Task: estimate the PBEsol result for TaNbAs2P2 in Cm, monoclinic.
Answer: a-axis lattice constant 9.096 angstrom, lattice constant b 3.306 angstrom, lattice constant c 13.39 angstrom, ρ 8.069 g/cm3, average nearest-neighbor distance 2.510 angstrom and conventional unit cell angle β 96.91 degrees

Task: estimate the PBE result for Cu2AlGaO4 in P-3m1.
Answer: a-axis lattice constant 2.948 angstrom, lattice constant c 11.49 angstrom, ρ 5.523 g/cm3, average nearest-neighbor distance 1.900 angstrom, minimum first-shell distance around Al 1.951 angstrom and first-shell Al bond distance (max.) 1.951 angstrom

Q: What does PBE give for HfNiSi2 in Pmma, orthorhombic (at 6 gigapascals)?
A: The a-axis lattice constant is 7.131 angstrom, the lattice constant b is 3.528 angstrom, the lattice constant c is 4.649 angstrom, the ρ is 8.328 g/cm3, the average nearest-neighbor distance is 2.431 angstrom and the minimum first-shell distance around Si is 2.306 angstrom.

Task: estimate the PBEsol result for Sr3ZrSn2O9 in Cmmm, orthorhombic (biaxial ε∥ = -1%, (010) plane).
Answer: a-axis lattice constant 5.712 angstrom, lattice constant b 17.44 angstrom, lattice constant c 4.061 angstrom, ρ 6.040 g/cm3, average nearest-neighbor distance 2.188 angstrom and minimum first-shell distance around Sr 2.820 angstrom

Q: What does PBEsol give for CsMn2P2 in I4/mmm (+1.6% biaxial strain in the (001) plane)?
A: The a-axis lattice constant is 3.817 angstrom, the lattice constant c is 14.31 angstrom, the ρ is 4.854 g/cm3, the average nearest-neighbor distance is 2.523 angstrom, the minimum first-shell distance around Mn is 2.255 angstrom and the first-shell Mn bond distance (max.) is 2.255 angstrom.
Measurements on unstrained CsMn2P2 (I4/mmm) find a = 4.098, c = 14.215 Å (diffraction).

Q: What does rev-vdW-DF2 give for PbMgSSe in R3m, rhombohedral?
A: The a-axis lattice constant is 4.112 angstrom, the lattice constant c is 24.35 angstrom, the ρ is 4.785 g/cm3 and the average nearest-neighbor distance is 2.612 angstrom.

Task: estimate the PBE result for Ag3CuNi2Sn2 in P-4m2, tetragonal.
Answer: a-axis lattice constant 4.340 angstrom, lattice constant c 6.915 angstrom, ρ 9.460 g/cm3, average nearest-neighbor distance 2.746 angstrom, minimum first-shell distance around Sn 2.717 angstrom and first-shell Sn bond distance (max.) 3.283 angstrom

Task: estimate the PBEsol result for gamma′-Co4N (+2.4% [111] uniaxial strain).
Answer: a-axis lattice constant 3.680 angstrom, ρ 8.330 g/cm3, average nearest-neighbor distance 1.987 angstrom, minimum first-shell distance around N 1.840 angstrom, first-shell N bond distance (max.) 1.840 angstrom and mean lateral strain ε_lat -0.800 %
When unstrained Co4N (Pm-3m) is measured, a = 3.738 Å.

Q: What does PBEsol give for Te5Se7 in P1?
A: The a-axis lattice constant is 5.507 angstrom, the lattice constant b is 8.204 angstrom, the lattice constant c is 8.287 angstrom, the ρ is 6.075 g/cm3, the average nearest-neighbor distance is 2.562 angstrom and the minimum first-shell distance around Se is 2.467 angstrom.

Q: What does PBEsol give for In3GaP3As in Pmm2, orthorhombic?
A: The a-axis lattice constant is 4.104 angstrom, the lattice constant b is 8.240 angstrom, the lattice constant c is 5.810 angstrom, the ρ is 4.918 g/cm3, the average nearest-neighbor distance is 2.472 angstrom and the minimum first-shell distance around In is 2.537 angstrom.

Q: What does PBEsol give for rh-In2O3?
A: The a-axis lattice constant is 5.507 angstrom, the lattice constant c is 14.52 angstrom, the ρ is 7.254 g/cm3, the average nearest-neighbor distance is 2.129 angstrom, the minimum first-shell distance around In is 2.129 angstrom and the first-shell In bond distance (max.) is 2.255 angstrom.
When In2O3 (R-3c) is measured, a = 5.487, c = 14.51 Å (α, corundum) and the density is 7.31 g/cm³ (rhombohedral).

Q: What does PBE+D3(BJ) give for Se in P3121 (-2% uniaxial strain along [11-20])?
A: The a-axis lattice constant is 4.054 angstrom, the lattice constant c is 5.157 angstrom, the ρ is 5.427 g/cm3, the average nearest-neighbor distance is 2.447 angstrom, the minimum first-shell distance around Se is 2.445 angstrom and the first-shell Se bond distance (max.) is 2.451 angstrom.
In the lab, unstrained Se (gray (metallic), hexagonal, P3121) shows a density of 4.81 g/cm³ (293 K). In the lab, unstrained Se (γ, hexagonal, P3121) shows a = 4.36 Å.

Q: What does PBEsol give for Zn3InGaO6 in R3m, rhombohedral?
A: The a-axis lattice constant is 3.289 angstrom, the lattice constant c is 41.37 angstrom, the ρ is 6.125 g/cm3, the average nearest-neighbor distance is 1.971 angstrom, the minimum first-shell distance around Zn is 1.950 angstrom and the first-shell Zn bond distance (max.) is 1.994 angstrom.

Q: What does PBE+D3(BJ) give for Ti2S3Te in P3m1, trigonal (biaxial ε∥ = +2%, (0001) plane)?
A: The a-axis lattice constant is 3.431 angstrom, the lattice constant c is 12.08 angstrom, the ρ is 4.309 g/cm3, the average nearest-neighbor distance is 2.495 angstrom, the minimum first-shell distance around S is 2.381 angstrom and the first-shell S bond distance (max.) is 2.474 angstrom.

Task: estimate the PBE result for MgZnSiGeO6 in R3 (+3% biaxial strain in the (0001) plane).
Answer: a-axis lattice constant 5.057 angstrom, lattice constant c 13.69 angstrom, ρ 4.705 g/cm3, average nearest-neighbor distance 1.893 angstrom, minimum first-shell distance around Ge 1.913 angstrom and first-shell Ge bond distance (max.) 2.004 angstrom

Q: What does PBEsol give for β-InGaO3 (biaxial ε∥ = -0.8%, (001) plane)?
A: The a-axis lattice constant is 12.90 angstrom, the lattice constant b is 3.207 angstrom, the lattice constant c is 6.053 angstrom, the ρ is 6.301 g/cm3, the average nearest-neighbor distance is 1.900 angstrom and the minimum first-shell distance around In is 2.108 angstrom.